DFT results

PET-OMat-S (machine-learned potential) run on LaTaSe4 (Cmc21) finished: volume per atom = 26.8 Å3/atom
r2SCAN+D3(BJ) run on Hf₂ZrTiSe₈ (P3̄m1), -2.4% biaxial strain in the (0001) plane finished: volume per atom = 23.5 Å3/atom
DFT (PBE) run on ordered ZnS₀.₅Se₀.₅ (R3m) finished: volume per atom = 21.8 Å3/atom
PET-OMat-S+D3(BJ) (machine-learned potential) run on ordered HgS₀.₅Se₀.₅ (P3m1) finished: volume per atom = 27.7 Å3/atom
DFT-LDA run on BVCSi (R3m) finished: volume per atom = 8.9 Å3/atom
PET-OMat-S (machine-learned potential) run on Ga₂NP (Cm), +1% uniaxial strain along [100] finished: volume per atom = 16.0 Å3/atom
DFT (PBE) run on ordered SnS₀.₅Se₀.₅ (P4/mmm) finished: volume per atom = 26.5 Å3/atom
r2SCAN meta-GGA run on WRu3 (R-3m) finished: volume per atom = 14.4 Å3/atom
DFT (PBEsol) run on GeSiN₂O (Cc), -2% uniaxial strain along [010] finished: volume per atom = 12.7 Å3/atom
SevenNet-l3i5 (machine-learned potential) run on Li4GeCO6 (C2), at 16 GPa finished: volume per atom = 8.6 Å3/atom
PET-OMAD-S (machine-learned potential) run on anti-Th3P4-type La₄Sb₃ finished: volume per atom = 31.6 Å3/atom [measured: volume = 32.08 Å³/atom (diffraction)]
DFT (PBEsol) run on YLu₃Ni₄Sb₄ (P4̄3m) finished: volume per atom = 19.9 Å3/atom
SevenNet-l3i5 (machine-learned potential) run on CrMnB8 (P2/m) finished: volume per atom = 7.3 Å3/atom
DFT (PBEsol) run on Al₇As₆Sb (I4̄m2) finished: volume per atom = 23.8 Å3/atom
SevenNet-l3i5 (machine-learned potential) run on ZrMoN₂ (Pnnm) finished: volume per atom = 11.3 Å3/atom
DFT (PBE) run on Ti₂VMoSi₈ (C222) finished: volume per atom = 13.7 Å3/atom
MACE-MPA-0 (machine-learned potential) run on ordered W₀.₇₅Mo₀.₂₅B₂ (P3m1), +0.8% uniaxial strain along [0001] finished: volume per atom = 9.3 Å3/atom
SevenNet-l3i5 (machine-learned potential) run on β-NaS finished: volume per atom = 22.7 Å3/atom [measured: NaS (R-3m): volume = 26.23 Å³/atom (diffraction)]
rSCAN run on LiRh2Si2 (P4/mbm) finished: volume per atom = 13.4 Å3/atom
DFT (PBEsol) run on ThCu₂Sn₂ (P4/nmm), -1% biaxial strain in the (001) plane finished: volume per atom = 20.1 Å3/atom
PET-MAD-S 1.6 (machine-learned potential) run on Zn3Sb2 (Pn-3m) finished: volume per atom = 24.8 Å3/atom
MACE-MPA-0 (machine-learned potential) run on BaSrRu₂O₆ (Amm2), +2.4% biaxial strain in the (001) plane finished: volume per atom = 13.5 Å3/atom
rVV10 run on α-SnS (Pnma), -2.4% biaxial strain in the (100) plane finished: volume per atom = 25.0 Å3/atom [measured: unstrained SnS (Pnma): volume = 24.19 Å³/atom (diffraction)]
MACE-MPA-0+D3(BJ) (machine-learned potential) run on ordered Ga₁.₅In₀.₅O₃ (Cm) finished: volume per atom = 11.6 Å3/atom